Within PBE, CdNiY4 (space group F-43m, cubic) is found to have a volume of 25.9 Å³/atom. MnP-type palladium monosilicide was studied in PBE, where its volume equals 15.0 Å³/atom. Experimentally, it has a volume of 14.51 Å³/atom (diffraction). Within PBE+D3(BJ), LiVNBr (space group P-6m2) is found to have a volume of 12.4 Å³/atom. Ge2SSe (space group Pmc21, orthorhombic) was studied in rVV10, where its volume equals 23.6 Å³/atom. Within PBEsol, ScGaN2 (space group R-3m) (on the lattice of ScInN2) is found to have an average nearest-neighbour interatomic distance of 2.269 Å and an avg. NN distance at the Ga site (6 neighbors) of 2.258 Å. Within PBE, Co4GeTi (space group P-6m2, hexagonal) is found to have a volume of 11.8 Å³/atom. Pt2Ti2SSe7 (space group P3m1, trigonal) (+1.8% shear, axes [1-100] and [11-20]) was studied in PBE+D3(BJ), where its average nearest-neighbour interatomic distance equals 2.510 Å, its shortest center-to-vertex distance in the S coordination polyhedron equals 2.446 Å and its longest S–neighbour distance in the first coordination sphere equals 2.458 Å. Within PBE+D3(BJ), Sn2Mg5O7 (space group C2/m, monoclinic) (same cell size and shape as Mg5Zn2O7) is found to have a me* of 0.46 m₀. Within PBEsol, InAlN2 (space group P3m1) is found to have a volume of 12.9 Å³/atom. WGeSi (space group Cmcm, orthorhombic) ((010) plane strained biaxially by +2%) was studied in PET-OMAD-S (machine-learned potential), where its volume equals 14.6 Å³/atom. Within PBE, Zn2MgO3 (space group Cc, monoclinic) is found to have a volume of 12.3 Å³/atom. Within GW (G₀W₀@PBE), Janus SnSSe (space group P3m1) is found to have a theoretical Eg^dir of 2.124 eV. YTaO4 (yttrium tantalate) (space group P-4m2, tetragonal) was studied in rev-vdW-DF2, where its theoretical band gap Eg equals 2.39 eV. When YTaO4 (phase not stated) is measured, the optical gap is 5.2 eV (luminescence excitation spectrum). Ga4ZnNi (space group C2/m, monoclinic) (under biaxial strain of -2.25% in the (001) plane, other dimensions fixed) was studied in MACE-MPA-0 (machine-learned potential), where its strain energy per atom equals 9.094 meV per atom and its mean in-plane stress σ∥ (positive = tensile) equals -4.070 GPa. Within PBE, Cu2Co (space group I4/mmm, tetragonal) (remark: doubtful: it includes the strain energy of another functional's geometry) is found to have a formation energy of 0.15 eV per atom. Within LDA, tetradymite-type Sb2SeTe2 (space group R-3m) (+3.6% uniaxial strain along [0001]) is found to have a theoretical band gap Eg of 0.00 eV. In the lab, unstrained Sb2SeTe2 (R-3m) shows a band gap of 0.34 eV (296 K, optical transmission).